Computed values

| formula | space group | theory | mean atomic volume [Å3/atom] | experimental value |
|---|---|---|---|---|
| CrMn2O6 | Cmce | MACE-MPA-0+D3(BJ) (machine-learned potential) | 12.0 | - |
| zinc-blende GaN | F-43m | PET-MAD-S 1.6+D3(BJ) (machine-learned potential) | 11.3 | GaN (P63mc): volume 11.52 Å³/atom (diffraction) |
| L21 FeCo2In | - | PET-OMat-S (machine-learned potential) | 13.3 | volume 11.67 Å³/atom (diffraction) |
| YMn6SnGe5 | P-6m2 | MACE-MPA-0 (machine-learned potential) | 15.3 | - |